{"formula": "Cd5SnSe4Te2", "sg": "Pmm2, No. 25", "case": "with the lattice vectors of Hg5SnSe4Te2", "xc": "GGA-PBEsol", "theoretical energy gap [eV]": 0.0}
{"formula": "ordered Ta0.8Nb0.2C", "sg": "I4/m, No. 87", "xc": "HSE06", "cell volume per atom [Å3/atom]": 11}
{"formula": "In2AlTe4", "sg": "I-4, No. 82", "xc": "PET-MAD-S 1.6 (machine-learned potential)", "remark": "doubtful: it relaxed to a cell whose proportions differ from the given one's by over 8%", "cell volume per atom [Å3/atom]": 36}
{"formula": "dehydroxylated pyrophyllite (Al2Si4O11)", "sg": "P-1, No. 2", "xc": "PBEsol+D3(BJ)", "theoretical minimum direct band gap [eV]": 4.382}
{"formula": "Ta5Cr2", "sg": "R-3m, No. 166", "xc": "PET-OMat-S (machine-learned potential)", "Hill-averaged shear modulus G_H [GPa]": 52.49, "modulus of elasticity (Hill average) [GPa]": 144.7, "C11 [GPa]": 261.2, "C12 [GPa]": 170.5, "C13 [GPa]": 159.3, "C33 [GPa]": 283.8}
{"formula": "Zr2CrHf2Mn", "sg": "Cmcm, No. 63", "xc": "HISS", "remark": "doubtful: it relaxed to a cell whose proportions differ from the given one's by over 8%", "theoretical energy gap [eV]": 0.0}
{"formula": "L12 ZrIr3", "sg": "Pm-3m, No. 221", "xc": "GGA-PBEsol", "cell volume per atom [Å3/atom]": 15, "observed": "volume 15.29 Å³/atom (diffraction)"}
{"formula": "HfRh5", "sg": "Cmmm", "xc": "GGA-PBEsol", "cell volume per atom [Å3/atom]": 14}
{"formula": "NbMo3Se6Te2", "sg": "P3m1", "case": "at 4 GPa", "xc": "r²SCAN+D3(BJ)", "volumetric strain [%]": -6.759}
{"formula": "SbAs5S3Se6", "sg": "Cm, No. 8", "case": "uniaxial strain ε = +3% along [100]", "xc": "r²SCAN+D3(BJ)", "cell volume per atom [Å3/atom]": 24}
{"formula": "Cs4AsI", "sg": "Imma, No. 74", "xc": "PET-MAD-S 1.6 (machine-learned potential)", "speed of sound (shear waves, polycrystal) [km/s]": 0.867, "Debye temperature from elastic constants [K]": 74.86}
{"formula": "MgAg2ZrSe4", "sg": "I-4, No. 82", "case": "+1.2% equibiaxial strain in (001)", "xc": "M06-SX", "average electron effective mass [m0]": 0.66}